Task: estimate the r2SCAN result for HfO6Si2 (C2/c).
Answer: volume 12.7 Å³/atom

Q: What does r2SCAN give for FeNi4 (I4/m)?
A: The volume is 10.8 Å³/atom.

Q: What does r2SCAN give for CsCl-type CoSc (without spin polarization)?
A: The volume is 14.9 Å³/atom.
Experimentally, CoSc (Pm-3m) has a volume of 15.55 Å³/atom (diffraction).

Task: estimate the LDA result for La2Ir2Si (C2/c).
Answer: volume 20.6 Å³/atom

Q: What does r2SCAN give for Ho2RhGe2 (C2/m)?
A: The volume is 20.2 Å³/atom.

Q: What does r2SCAN give for Ca5Ge3 (I4/mcm)?
A: The volume is 27.3 Å³/atom.
Experiment gives it a volume of 27.69 Å³/atom (diffraction).

Q: What does r2SCAN+U+rVV10 give for Al2O5V (Cmcm)?
A: The volume is 10.0 Å³/atom.

Q: What does r2SCAN give for ErRhSn (P-62m)?
A: The volume is 20.4 Å³/atom.
When it is measured, the volume is 20.32 Å³/atom (diffraction).

Q: What does r2SCAN give for O6Pb3U (Pnma)?
A: The volume is 17.6 Å³/atom.
When it is measured, the volume is 17.39 Å³/atom (diffraction).

Task: estimate the r2SCAN+rVV10 result for SnSiO3 (P2/c).
Answer: volume 14.5 Å³/atom

Q: What does r2SCAN give for As2EuMg2 (P-3m1)?
A: The volume is 24.2 Å³/atom.

Q: What does r2SCAN give for U2NiC2 (I4/mmm)?
A: The volume is 14.6 Å³/atom.

Task: estimate the r2SCAN result for Cu23Sn6 (Fm-3m).
Answer: volume 14.1 Å³/atom

Task: estimate the r2SCAN+U result for betaII-dilithium manganese silicate.
Answer: volume 10.5 Å³/atom
In the lab, it shows a volume of 10.52 Å³/atom (295 K, diffraction).

Task: estimate the r2SCAN result for GeMn2 (Pnma).
Answer: volume 15.0 Å³/atom

Q: What does r2SCAN+rVV10 give for Sr2CuO3 (distrontium copper trioxide) (Immm)?
A: The volume is 14.3 Å³/atom.
Experiment gives it a volume of 14.54 Å³/atom (diffraction).